Simulation summary

vdW-DF-cx gives cubic barium zirconate (-0.8% uniaxial strain along [110]) a volume of 14.7 Å³ per atom. Measurements on unstrained BaZrO3 (Pm-3m) find a volume of 14.73 Å³/atom (diffraction).

PET-OMat-S+D3(BJ) (machine-learned potential) predicts that LaSc5GaN7 (Cm) (remark: without LO-TO splitting) has a highest zone-center phonon frequency of 629 cm⁻¹.

GFN1-xTB (tight binding) predicts that InGa4AlP6 (Cm) (+0.5% biaxial strain in the (100) plane) has an energy relative to the unstrained cell of 0.485 meV/atom and a mean in-plane stress, positive in tension of 0.690 GPa.

r2SCAN+D3(BJ) predicts that Ga4TeSe3 (P2/m) (+1.5% biaxial strain in the (001) plane) has a lattice constant a of 6.723 Å, a lattice constant b of 3.902 Å, a lattice constant c of 16.23 Å, a density of 5.020 g/cm³, a mean distance to the nearest neighbour of 2.475 Å and a shortest distance from Te to its first shell of neighbours of 2.631 Å.

r²SCAN predicts that NbW2MoSi8 (P2/m) has a volume of 13.7 Å³ per atom.

PBE+D4 predicts that hexagonal ordered InSe₀.₅S₀.₅ (P6̄m2) has an elastic constant C13 of 14.88 GPa, an elastic constant C33 of 41.49 GPa and an elastic constant C44 of 12.13 GPa.

PBEsol gives La5AlO9 (P3m1) a volume of 14.9 Å³ per atom.

PET-OMAD-S+D3(BJ) (machine-learned potential) gives monoclinic W₂Mo₂Se₇Te (Pm) a lowest optical phonon at the zone centre (negative if imaginary) of 31.77 cm⁻¹.

PBEsol gives orthorhombic ScTaO₄ (scandium tantalate) (Cmc2₁) (at 3 GPa) a longest distance from O to its first shell of neighbours of 2.181 Å and a change in volume of -2.866 %.

r²SCAN gives trigonal Hf₂Zr₃TaN₆ (P3m1) (-4.5% biaxial strain in the (0001) plane) a strain normal to the (0001) plane of 2.529 %.

PBE gives orthorhombic ordered Na₀.₂₅Li₀.₇₅H (Pmmm) (+1.5% biaxial strain in the (100) plane) a volume of 9.9 Å³ per atom.

PET-MAD-S 1.6+D3(BJ) (machine-learned potential) predicts that orthorhombic Cs₂Pb₂Cl₃Br₃ (Pmm2) has a lowest optical phonon at the zone centre (negative if imaginary) of -45.65 cm⁻¹.

PBE gives alpha-tin a volume of 36.8 Å³ per atom. When it is measured, the volume is 34.19 Å³/atom (diffraction).

r²SCAN predicts that HfZrSi2O8 (Immm) has a hole mass (harmonic mean over directions) of 1.677 m_e.

PET-OMAD-S (machine-learned potential) gives monoclinic ordered Hf₀.₆₂₅Zr₀.₃₇₅N (Cm) a bulk modulus of 257 GPa.

PBE predicts that cubic MnFeCo₆ (Fm3̄m) has a volume of 11.1 Å³ per atom.